With r2SCAN meta-GGA, we obtain for Hg₇S₂Te₅ in No. 160 (at 2 GPa) a volume of 31.5 Å³/atom.

With r2SCAN meta-GGA, we obtain for kesterite SnZnCu₂Se₄ (+2.25% biaxial strain in the (110) plane) a volume of 23.8 Å³/atom. Measurements on unstrained SnZnCu2Se4 (I-42m) find a volume of 22.93 Å³/atom (diffraction).

With r2SCAN meta-GGA, we obtain for chalcopyrite AlCuS₂ (+2% biaxial strain in the (110) plane) a volume of 18.8 Å³/atom. In the lab, unstrained AlCuS2 (I-42d) shows a volume of 18.57 Å³/atom (diffraction).

With PBE+U, we obtain for CrSmTeO₆ in No. 163 a volume of 13.2 Å³/atom.

With rVV10, we obtain for intermetallic TiIr in No. 51 a volume of 15.4 Å³/atom. When TiIr (P4/mmm) is measured, the volume is 14.74 Å³/atom (diffraction).

With PET-MAD-S 1.6 (machine-learned potential), we obtain for CdKCO₃F in No. 187 (at 1.5 GPa) a volume of 13.6 Å³/atom. Experiment gives CdKCO3F (P-6m2) at ambient pressure a volume of 14.44 Å³/atom (293 K, diffraction).

Calculations on HfZrMoN2 in Cm with DFT (PBEsol) yield a volume of 12.8 Å³/atom.

With LC-ωPBE, we obtain for Si in No. 206 (+3% uniaxial strain along [110]) a volume of 18.1 Å³/atom. Measurements on unstrained Si (Ia-3) find a volume of 18.26 Å³/atom (diffraction).

With DFT (PBEsol), we obtain for Mg₂CaSrLi₂Si₂N₆ in No. 5 a volume of 11.9 Å³/atom.

Calculations on In₂Si₂O₇ in No. 12 (at 10 GPa) with DFT (PBEsol) yield a volume of 11.4 Å³/atom. As measured, In2Si2O7 (C2/m) at ambient pressure has a volume of 11.89 Å³/atom (300 K, diffraction).

With DFT (PBEsol), we obtain for Fe7Ni in Pmmm a volume of 11.0 Å³/atom.

With DFT (PBEsol), we obtain for RhCo2Fe9 in P4/mmm a volume of 10.2 Å³/atom.

Calculations on GaAl₂Ir₃Sr₃Ba₃ in No. 8 with DFT (PBEsol) yield a volume of 33.5 Å³/atom.

With r2SCAN meta-GGA, we obtain for V3NbAl2N2 in P3m1 (+1.5% biaxial strain in the (11-20) plane) a volume of 12.4 Å³/atom.

With HSE06 hybrid DFT, we obtain for intermetallic CoAgSn₆ in No. 148 a volume of 24.1 Å³/atom.

Calculations on intermetallic Nb₄Ir₃Pt in No. 10 (at 7.5 GPa) with DFT (PBEsol) yield a volume of 15.2 Å³/atom.

Calculations on intermetallic Lu₄FeZn₃ in No. 123 with MS1 yield a volume of 19.7 Å³/atom.

With PET-OMAD-S (machine-learned potential), we obtain for BaCu₂TiS₄ (barium copper titanium sulfide) in No. 23 (at 3 GPa) a volume of 20.2 Å³/atom.

With MEAM (force field), we obtain for intermetallic Mn₁₄CrCo in No. 123 (at 8 GPa) a volume of 11.8 Å³/atom.

Calculations on In₂Ga₂Al₃P₇ (indium gallium aluminum phosphide) in No. 160 with r2SCAN meta-GGA yield a volume of 21.8 Å³/atom.

Calculations on In₂SbAs in No. 187 with BEEF-vdW yield a volume of 27.5 Å³/atom.

With optB88-vdW, we obtain for NbS (niobium sulfide) in No. 187 a volume of 16.0 Å³/atom. In the lab, it shows a volume of 15.55 Å³/atom (diffraction).

With DFT (PBEsol), we obtain for intermetallic Sr₂CaAl₇ in No. 115 a volume of 24.1 Å³/atom.

With DFT (PBEsol), we obtain for In₄PAsSb₂ in No. 42 a volume of 30.6 Å³/atom.